r2SCAN+U predicts that double perovskite Ba2CoO6W has a volume of 13.4 Å³ per atom. When Ba2CoO6W (Fm-3m) is measured, the volume is 13.30 Å³/atom (diffraction).
PBE0 predicts that Cu12S13Sb4 tetrahedrite has a formation energy of -0.31 eV per atom. Experimentally, it has a formation enthalpy of -929.8 kJ/mol (powder, 298 K, EMF with a Cu+ solid electrolyte).
MS2 gives α-ClIn (P2_13) a volume of 28.3 Å³ per atom. When it is measured, the volume is 29.56 Å³/atom (diffraction).
revPBE gives orthorhombic perovskite FeO3Sm (remark: 4f levels left out) a calculated least direct gap of 0.73 eV. As measured, FeO3Sm (Pnma) has an optical gap of 2.06 eV.
revPBE gives CrO4Y (I4_1/amd) an elastic constant C33 of 273 GPa, an elastic constant C44 of 43.7 GPa and an elastic constant C66 of 16.7 GPa.
MS2 gives PrLuSe3 (Cmcm) a volume of 25.9 Å³ per atom. As measured, it has a volume of 25.67 Å³/atom (193 K, diffraction).
revPBE+D3 gives Ga2MgS4 (C2/c) a lattice constant a of 12.513 Å, a lattice constant b of 22.425 Å, a lattice constant c of 6.361 Å and a cell angle β of 108.75 degrees.
vdW-DF2 gives cubic AsB an elastic constant C33 of 239 GPa, an elastic constant C44 of 128 GPa and an elastic constant C66 of 128 GPa. Measurements on it find a C44 of 149 GPa (cubic, single crystal, 298 K).
DFT-HSE06 gives hcp Zr a Debye temperature of 331 K. Measurements on Zr (P63/mmc) find a Debye temperature of 292 K (0 K, calorimetric, low-temperature limit).
PET-MAD (a learned potential that was trained on r2SCAN), at its own relaxed structure and not DFT's predicts that ThSi (Pnma) has a formation energy of -0.76 eV per atom. Experiment gives it a formation enthalpy of -126 kJ/mol, or -0.653 eV/atom (298 K).
r2SCAN+D4 gives tetradymite-type Sb2SeTe2 a formation energy of -0.19 eV per atom.
r2SCANh predicts that MnPS3 (C2/m) has a volume of 21.6 Å³ per atom.
revTPSS predicts that Ag2KPS4 (I-42m) has a formation energy of -0.43 eV per atom.
BLYP gives alpha-FeP4 a formation energy of -0.26 eV per atom.
vdW-DF2, under hydrostatic pressure gives scheelite-type BaMoO4 (I4_1/a) a bulk modulus of 58 GPa. Measurements on it find a bulk modulus of 56 GPa (scheelite, high-pressure synchrotron powder X-ray diffraction).
RPBE predicts that chrysoberyl (Al2BeO4) has an elastic constant C33 of 463 GPa, an elastic constant C44 of 128 GPa and an elastic constant C66 of 122 GPa.